Calculated properties

DFT (LDA) predicts that a (010)-oriented film of ordered Ni<sub>2</sub>Ge<sub>0.5</sub>Si<sub>0.5</sub> (approximately 10 Å thick, indexed in the ordered unit cell, with Pt on the outermost Ge sites) has a calculated E<sub>gap</sub> of 0.00 eV.
DFT-PBEsol gives the (0 1 0) facet of orthorhombic WSiGe in Pmmn, #59 (d<sub>slab</sub> = 16.0 Å) a density of states within about 0.2 eV of the Fermi energy of 0.542 states/eV per atom.
DFT-PBE predicts that a neutral H interstitial in NaLiCr2O4 in P-1 (32-atom cell, from the pure elements) has a ΔE<sub>f</sub> of 2.35 eV.
r2SCAN+D3(BJ)-ATM predicts that the (001) surface of YSc2N3 in Cmcm (4.7 Å film) has an E<sub>vac</sub> − E<sub>CBM</sub> of 2.14 eV.
DFT-PBEsol gives Cd substituting for Pb in La5Pb3 in P63/mcm (8.33% Cd) a density of states within about 0.4 eV of the Fermi energy of 1.151 states/eV per atom.
DFT-PBE predicts that a (010)-oriented film of zirconium oxide (ZrO<sub>2</sub>) (approx. thickness 10 Å, Se instead of the outermost O) has a mean nearest-neighbour distance of 2.216 Å, a geometric thickness (center to center of the outermost atoms) of 10.36 Å and a substituent–host NN distance in the slab of 2.870 Å.
rVV10 gives MnCrAl2O4Cl4 in Fmm2 (remark: doubtful: the gap is so narrow that the bands may be inverted) a conduction-band effective mass of 0.92 m₀.
revPBE+D3 predicts that the (0 1 0) facet of orthorhombic In<sub>2</sub>GaAsSb<sub>2</sub> in Imm2, #44 (d<sub>slab</sub> = 13.5 Å) has an IP of 4.21 eV.
PBE0@PBE predicts that the (1 1 0) facet of zinc-blende AlN (d<sub>slab</sub> = 9.3 Å) has an IP of 7.02 eV. In experiments on AlN (P63mc), the ionisation energy is 9.5 eV (air-exposed epitaxial film, unchanged after sputter and anneal, synchrotron ARUPS).
RPBE predicts that the (010) surface of WP2 in Cmc21 (11.2 Å film) has a work function of 4.87 eV.
DFT-PBEsol gives the (0 0 1) facet of monoclinic intermetallic Au<sub>4</sub>Cu in C2/m, #12 (d<sub>slab</sub> = 11.7 Å) a work function of 5.26 eV.
DFT-PBEsol gives tetragonal vanadium titanium tantalum carbide (VTiTaC<sub>3</sub>) in I4mm, #107 a calculated E<sub>gap</sub> of 0.00 eV.
SevenNet-0 (machine-learned potential) predicts that the (11-20) facet of trigonal In<sub>3</sub>AsSb<sub>2</sub> in P3m1, #156 (d<sub>slab</sub> = 6.8 Å) has a specific surface energy of 0.33 J m-2.
rev-vdW-DF2 gives a sheet of SnPtSe4 in P21/m (1 layer) an E<sub>vac</sub> − E<sub>CBM</sub> of 4.69 eV.
PBE+D3(BJ)+SOC predicts that body-centered tetragonal In has a density of states within about 0.2 eV of the Fermi energy of 0.430 states/eV per atom and a ⟨v<sub>F</sub>⟩ of 15.01 10⁵ m/s.
MACE-MPA-0 (machine-learned potential) predicts that orthorhombic iron nickel boride (FeNiB) in Ima2, #46 has a V/N of 8.9 Å³ per atom.
DFT-PBE gives the (001) surface of SrCaGe in Pnma (18.4 Å film) an IP of 2.53 eV.
DFT-PBE predicts that the (001) surface of GeSiO4 in P21 (21.1 Å film) has a calculated E<sub>gap</sub> of 2.92 eV.
AM05 predicts that Ta<sub>Nb</sub>[0] in tetragonal tantalum niobium vanadium oxide (TaNb<sub>2</sub>VO<sub>10</sub>) in P-4, #81 (28-atom simulation cell, with respect to the elemental phases) (remark: doubtful: it includes the strain energy of another functional's geometry) has a ΔE<sub>f</sub> of -0.47 eV.
DFT-PBEsol predicts that trigonal GaBP<sub>2</sub> in P3m1, #156 has a V/N of 15.6 Å³ per atom.
DFT-PBEsol gives Va<sub>Ge</sub>[0] in beta-Ge<sub>3</sub>N<sub>4</sub> (28-atom supercell) a calculated width of the largest electronic gap close to E<sub>F</sub> of 1.310 eV and a calculated energy gap between occupied and unoccupied states of 0.000 eV.
DFT (LDA) predicts that orthorhombic manganese cobalt silicide (MnCoSi) in Pnma, #62 has a density of states within about 0.4 eV of the Fermi energy of 1.016 states/eV per atom, a spin polarisation near the Fermi level of 1.19 % and a largest on-site spin moment of 1.971 μB. In experiments on MnCoSi (Pnma), the ordered moment is 2.6 μB (TiNiSi type, for Mn).
DFT-PBEsol gives monoclinic ordered Mg<sub>0.5</sub>Cd<sub>0.5</sub>Se<sub>0.5</sub>S<sub>0.5</sub> in Cm, #8 an average ε<sub>∞</sub> of 5.518 and a n<sub>avg</sub> (long-wavelength limit, mean over directions) of 2.349.
DFT-r2SCAN gives the (001) surface of rutile GeO2 in P42/mnm (7.2 Å film) an E<sub>vac</sub> − E<sub>CBM</sub> of 6.13 eV.
r2SCAN+D3(BJ)-ATM gives Va<sub>N</sub>[0] (site 3 of 8) in monoclinic ordered SnSi<sub>1.5</sub>Ge<sub>0.5</sub>N<sub>4</sub> in Pm, #6 (28-atom supercell) a calculated energy gap between occupied and unoccupied states of 0.000 eV.
DFT-PBEsol predicts that the (1 0 0) facet of monoclinic barium lanthanum chloride (BaLa<sub>2</sub>Cl<sub>8</sub>) in C2/m, #12 (d<sub>slab</sub> = 4.2 Å) has an IP of 7.32 eV.
DFT-PBE predicts that the (1 1 0) facet of cubic barium zinc molybdenum oxide (Ba<sub>2</sub>ZnMoO<sub>6</sub>) in Fm-3m, #225 (d<sub>slab</sub> = 5.8 Å) has a mean nearest-neighbour distance of 2.069 Å, a distance between the top and bottom atomic planes of the slab of 5.333 Å and a minimum distance between any two atoms of 1.772 Å.
DFT-PBEsol predicts that tetragonal calcium manganese silicide (CaMnSi) in P4/nmm, #129 has a length of lattice vector a of 3.903 Å and a unit-cell parameter c of 7.538 Å. Experimentally, it has a = 4.172, c = 7.121 Å (powder, neutron diffraction at low temperature).
DFT (LDA) gives Heusler FeCo2In in Fm-3m a ⟨v<sub>F</sub>⟩ of 4.948 10⁵ m/s and a largest on-site spin moment of 2.911 μB.
DFT-PBE predicts that rhombohedral Ga<sub>5</sub>Sb<sub>4</sub>Bi in R3m, #160 has a calculated E<sub>gap</sub> of 0.00 eV.
r2SCAN+D3(BJ) predicts that a 2D form of monoclinic ordered Hf<sub>0.5</sub>Zr<sub>0.5</sub>S<sub>2</sub> in C2/m, #12 (N = 2 layers) has an IP of 6.73 eV.
DFT-PBE predicts that a neutral La vacancy in LaIr2 in Fd-3m (24-atom cell) has an average outward displacement of the defect's nearest neighbors of -0.051 Å and a maximum change in position of a host atom of 0.431 Å.